- ordered W₀.₂₅Mo₀.₇₅Se₂ [Pmm2, #25]: PET-OMAD-S (machine-learned potential) (remark: doubtful: it includes the strain energy of another functional's geometry) E_f -0.7 eV per atom
- ordered Al₀.₅Ga₀.₅F₃ [P4/mmm, #123]: PBEsol V/N 13 Å³ per atom
- awaruite (Ni₃Fe), (111) face, 4.1 Å slab: PET-OMat-S (machine-learned potential) surface formation energy 2.0 J/m2
- Hf5ZrN6 [C2/m]: MACE-MPA-0 (machine-learned potential) E_f -1.8 eV per atom
- ordered GaP₀.₈As₀.₂ (100) surface [Imm2, #44], 7.9 Å slab: PW91 (remark: doubtful: it includes the strain energy of another functional's geometry) surface formation energy 0.7 J/m2
- HfTiO4 [Pmn21], (100) surface, 5.8 Å film: PBEsol electron affinity (EA) 3.4 eV
- ordered In₀.₅Ga₀.₅N [P-4m2, #115]: PBEsol calculated largest energy gap near the Fermi level 0.293 eV, calculated gap between the highest occupied and lowest unoccupied levels 0.293 eV; vs experiment: In0.5Ga0.5N (alloy, wurtzite, P63mc): band gap 1.75 eV (film, 295 K, optical absorption)
- ordered Mg₀.₂₅Cd₀.₇₅O (010) surface [Amm2, #38], 4.3 Å slab: PBEsol surface formation energy 2.1 J/m2
- rock-salt SnSb [Fm-3m]: PBEsol density of states within about 0.4 eV of the Fermi energy 0.469 states/eV per atom
- PtNiCuAl3 [R3m]: r2SCAN E_f -0.4 eV per atom
- GeBi₂Te₄ [I-4m2, #119]: r2SCAN E_f -0.1 eV per atom; vs experiment: GeBi2Te4 (R-3m): formation enthalpy -149.8 kJ/mol (powder, 298 K, EMF of concentration cells)
- PrOCl [P4/nmm]: LDA V/N 17 Å³ per atom; vs experiment: volume 18.63 Å³/atom (diffraction)
- Al₂AsPO₈ [I-4, #82]: PBE (remark: doubtful: it includes the strain energy of another functional's geometry) excess enthalpy over a mechanical mixture of I-4 AlAsO₄ and I-4 AlPO₄ 1.737 meV/atom
- Li₄Bi₂NbSbO₁₂ [Imm2, #44]: PBE E_f -1.4 eV per atom
- Co₃NiCu [Imm2, #44]: PET-OMat-S (machine-learned potential) wavenumber of the lowest-lying optical phonon at the Brillouin zone centre (negative if imaginary) 113.6 cm⁻¹
- ordered MgSe₀.₅S₀.₅ [Cm, #8]: PBEsol bulk modulus 53 GPa
- chalcopyrite copper aluminum diselenide: r²SCAN0 calculated band gap E_g 3.1 eV; vs experiment: band gap 2.6 eV
- β-thorium tetrachloride: r2SCAN unit-cell parameter a 8.540 Å, unit-cell edge length c 7.602 Å; vs experiment: a = 8.491, c = 7.483 Å (β (tetragonal))
- L12 Pt₃Zn, neutral Zn_{Pt}, simulation box of 32 atoms: PBEsol average nearest-neighbor outward relaxation at the defect site -0.016 Å, displacement d_max of the most displaced host atom 0.045 Å
- Ta₅SbAs₃ [Cm, #8]: revPBE (remark: doubtful: it includes the strain energy of another functional's geometry) excess enthalpy over a mechanical mixture of I4/m Ta₅As₄ and I4/m Ta₅Sb₄ 0.662 meV/atom
- HfTiNbN3 [Imm2], (010) surface, 8.7 Å film: PBE (remark: doubtful: it includes the strain energy of another functional's geometry) surface formation energy 1.4 J/m2
- marcasite-type ruthenium ditelluride (100) surface [Pnnm, #58], 5.3 Å slab: PBE WF 4.6 eV
- NiPdGe2 [Pmn21], (100) surface, 3.5 Å film: PBEsol surface formation energy 1.3 J/m2
- antifluorite lithium sulfide (111) surface [Fm-3m, #225], 9.9 Å slab: PW91 calculated minimum direct band gap 3.631 eV